Calculated properties

According to HSE06, Zn3S2Se (Cmc2_1) has a calculated smallest direct gap of 3.004 eV. At the evGW0@r²SCAN level, HfZnN2 (P3m1) (+4.5% strain applied along the [0001] axis) shows a calculated smallest direct gap of 3.166 eV. At the HSE06 level, NbK2SbO6 (Fm-3m) shows a calculated smallest direct gap of 4.019 eV. According to HSE06, Na2LaScSeS3 (Pm) has a calculated smallest direct gap of 2.844 eV. According to HSE06, YScO3 (R-3) has a calculated smallest direct gap of 6.332 eV. According to M08-SO, LaHBr2 (R3m) has a calculated smallest direct gap of 7.093 eV. According to evGW0@r²SCAN, cubic perovskite MgCsCl3 (Pm-3m) has a calculated smallest direct gap of 7.767 eV. When MgCsCl3 (P63/mmc) is measured, the band gap is 8.5 eV. According to TASK, W2BiKO8 (I-4) has a calculated smallest direct gap of 4.508 eV. According to HSE06, AlGa2InAs4 (Pmm2) (+1.6% biaxial strain parallel to (001), zero out-of-plane strain) has a calculated smallest direct gap of 1.052 eV, an energy relative to the unstrained cell of 5.839 meV/atom and a mean in-plane stress, positive in tension of 2.329 GPa. According to DD-r²SCANH, Mg4CdS4Se (I-4m2) has a calculated smallest direct gap of 4.568 eV. At the r²SCAN+D3(BJ) level, AlCuCOCl4 (P-1) (-1% strain applied along the [100] axis) (remark: doubtful: the cell may not be fully relaxed) shows a calculated smallest direct gap of 4.080 eV. At the HSE06 level, Zn5Ga2S8 (I-4m2) shows a calculated smallest direct gap of 3.060 eV. According to HSE06, ZnCd2Ca2Te5 (R3m) has a calculated smallest direct gap of 1.815 eV. According to N12-SX, Sb4Se3 (Pnma) (at 0.5 gigapascals) has a calculated smallest direct gap of 1.781 eV. At the GW (G0W0 from HSE06) level, Ga2InSc3N6 (P3m1) shows a calculated smallest direct gap of 2.261 eV. At the HSE06 level, CsRb2TaSe4 (I-42m) shows a calculated smallest direct gap of 2.937 eV. According to RS-DDH, pyrite-type GeN2 (Pa-3) ((001)-plane biaxial strain: +1.5%) has a calculated smallest direct gap of 3.989 eV. At the HSE06 level, LaNaTe2 (R-3m) shows a calculated smallest direct gap of 2.854 eV. According to PBEsol, Pb3BaS4 (Cmmm) (+1.6% strain applied along the [010] axis) has a calculated smallest direct gap of 0.805 eV. According to HSE06, Mo2BaO4 (I4_1/amd) (same cell size and shape as CaMo2O4) has a calculated smallest direct gap of 1.721 eV and a largest spin moment on one atom of 1.671 μB. At the PBEsol level, SnSSe (I4_1md) (+1.5% strain applied along the [110] axis) shows a calculated smallest direct gap of 0.567 eV. At the r²SCAN+SOC level, Al2La2TeSe3 (Pm) shows a calculated smallest direct gap of 0.806 eV. According to CAM-B3LYP, CdHg5S2Se4 (P1) (+1% biaxial strain in the (001) plane, other dimensions held) has a calculated smallest direct gap of 2.417 eV. According to HSE06, Ba5P4 (Cmce) (+3% biaxial strain parallel to (001), zero out-of-plane strain) has a calculated smallest direct gap of 1.796 eV.